Calculated properties

TeO3 (R-3c), +3% uniaxial strain along [0001] | AM05 | calculated E_g (direct) 1.233 eV
chalcopyrite silver aluminium selenide, at 1 GPa | PBEsol | calculated E_g (direct) 1.123 eV; vs measured: AgAlSe2 (I-42d) at ambient pressure: band gap = 2.7 eV (powder, diffuse reflectance)
SrNiTeO6 (P312), +3.6% biaxial strain in the (0001) plane | DD-RSH-CAM+SOC | calculated E_g (direct) 4.320 eV
Ba3Bi2O5Se (P4/mmm) | GW (G0W0@HSE06) | calculated E_g (direct) 1.266 eV